crystal & space group & system & measured & method & remark & maximum zone-center phonon frequency (no LO-TO splitting) [cm⁻¹] \\
\hline
rhombohedral ScIn3O6 & R3 & - & - & PBE & without LO-TO splitting & 583 \\
Ba6AgIn & P-6m2 & - & - & PBEsol & without LO-TO splitting & 95 \\
β-GaN & - & - & highest zone-centre phonon = 552 cm⁻¹ & PET-OMAD-S (machine-learned potential) & without LO-TO splitting & 530 \\
trigonal CoNi2Mn & P3m1 & - & - & MEAM (force field) & without LO-TO splitting & 285 \\
tetragonal CuSnO2 & P4mm & - & - & PBE+D3(BJ) & without LO-TO splitting & 529 \\
tetragonal AlRu2Ta & P4/mmm & [100]–[001] shear strain: +5.4% & - & r2SCAN & without LO-TO splitting & 374 \\
orthorhombic Nb3Zr2CN4 & Immm & - & - & MACE-MPA-0 (machine-learned potential) & without LO-TO splitting & 554 \\
cubic MgCu & Pm-3m & - & - & PET-OMat-S (machine-learned potential) & without LO-TO splitting & 235 \\
tetragonal ordered W0.75Mo0.25O3 & P4 & - & - & PET-OMAD-S (machine-learned potential) & without LO-TO splitting & 1039 \\
HgPbSe2 & P4/mmm & on the lattice of HgPbS2 & - & PBEsol & without LO-TO splitting & 169 \\
rhombohedral ScInO3 & R3c & - & - & r2SCAN & without LO-TO splitting & 637 \\
trigonal GaIn2N3 & P-3m1 & (10-10)-plane biaxial strain: +1.5% & - & PET-OMAD-S (machine-learned potential) & without LO-TO splitting & 525 \\
trigonal Al2LuLaO6 & P-3m1 & - & - & MACE-MPA-0 (machine-learned potential) & without LO-TO splitting & 831 \\
hcp Y & P63/mmc & - & - & PBEsol & without LO-TO splitting & 157 \\
hexagonal Ag6CTe & P-6m2 & - & - & PET-OMAD-S (machine-learned potential) & without LO-TO splitting & 565 \\
tetragonal ordered Hf0.5Zr0.5C & P4/mmm & - & - & PBEsol & without LO-TO splitting & 562 \\